## Al4PAs2Sb in Pm, Ge substituting for As (site 1 of 2), 25% Ge
GGA-PBEsol results
lattice constant a: 6.747 Å
lattice constant b: 3.961 Å
lattice constant c: 7.103 Å
mean distance from the doped site to its 4 nearest neighbours: 2.448 Å
change in volume per atom: 0.109 %

## cubic perovskite CaSnO3
GGA-PBE results
lattice constant a: 4.064 Å
expt.: a = 3.945 Å (diffraction)

## monoclinic InAl5Sb6 in P2, no. 3, mercury-on-aluminum substitution (site 3 of 3), site fraction 1/10
GGA-PBEsol results
lattice constant a: 6.221 Å
lattice constant b: 6.217 Å
lattice constant c: 9.927 Å
mean distance from the doped site to its 4 nearest neighbours: 2.773 Å
change in volume per atom: 0.854 %

## pyrochlore Y2Ru2O7
LDA results
lattice constant a: 9.982 Å
expt.: a = 10.143 Å (X-ray powder diffraction)

## trigonal MgZn3O4 in P3m1, no. 156, tin-on-zinc substitution (site 1 of 6), dopant: Sn, 16.7%
GGA-PBEsol results
lattice constant a: 3.272 Å
lattice constant c: 21.61 Å
mean distance from the doped site to its 4 nearest neighbours: 2.310 Å
change in volume per atom: 5.556 %

## monoclinic W2Mo2Se3Te5 in Pm, no. 6, antimony-on-tellurium substitution (site 3 of 5), dopant: Sb, 10%
r2SCAN+D3(BJ) results
lattice constant a: 6.161 Å
lattice constant b: 3.406 Å
lattice constant c: 13.57 Å
mean distance from the doped site to its 3 nearest neighbours: 2.739 Å
change in volume per atom: -1.200 %

## trigonal Pt4Tl2P3I3 in P3m1, no. 156
GGA-PBEsol results
lattice constant a: 7.456 Å
lattice constant c: 5.716 Å
density: 10.03 g/cm³
mean distance to the nearest neighbour: 2.541 Å
mean distance from Tl to its 3 nearest neighbours: 2.914 Å

## tetragonal FeCo3PtNi3 in P4mm, no. 99
GGA-PBE results
lattice constant a: 3.613 Å
lattice constant c: 7.160 Å
density: 10.73 g/cm³
mean distance to the nearest neighbour: 2.515 Å
mean distance from Pt to its 12 nearest neighbours: 2.573 Å

## rhombohedral Li2IrOsO6 in R-3, no. 148
GGA-PBE results
lattice constant a: 5.126 Å
lattice constant c: 13.26 Å

## monoclinic RhCu3Al8 in C2, no. 5
GGA-PBE results
lattice constant a: 7.708 Å
lattice constant b: 6.077 Å
lattice constant c: 7.942 Å

## hexagonal WMoSe4 in P-6m2, no. 187, chlorine-on-selenium substitution (next to 3 Mo), dopant: Cl, 6.25%
PBE+D3(BJ) results
lattice constant a: 3.265 Å
lattice constant c: 12.72 Å
mean distance from the doped site to its 3 nearest neighbours: 2.499 Å
change in volume per atom: -0.838 %

## monoclinic NbWMoS6 in Cm, no. 8
PBE+D3(BJ) results
lattice constant a: 11.89 Å
lattice constant b: 3.211 Å
lattice constant c: 9.470 Å
density: 5.961 g/cm³
mean distance to the nearest neighbour: 2.407 Å
β of the conventional cell: 119.4 °

## monoclinic B6N5P in Cm, no. 8, oxygen-on-nitrogen substitution (site 3 of 5), site fraction 1/15
GGA-PBE results
lattice constant a: 10.05 Å
lattice constant b: 2.693 Å
lattice constant c: 6.427 Å
mean distance from the doped site to its 4 nearest neighbours: 1.790 Å
change in volume per atom: 1.405 %

## InGa3P4 in R3m
GGA-PBE results
lattice constant a: 3.972 Å
lattice constant c: 39.05 Å

## orthorhombic InGa3N4 in Pmn21, no. 31
GGA-PBEsol results
lattice constant a: 3.256 Å
lattice constant b: 11.36 Å
lattice constant c: 5.317 Å

## monoclinic CdSnO3 in C2/m, no. 12
GGA-PBEsol results
lattice constant a: 11.93 Å
lattice constant b: 3.249 Å
lattice constant c: 7.329 Å
density: 6.808 g/cm³
mean distance to the nearest neighbour: 2.055 Å
β of the conventional cell: 106.5 °
expt.: CdSnO3 (perovskite type, Pnma): density 7.615 g/cm³ (X-ray cell volume)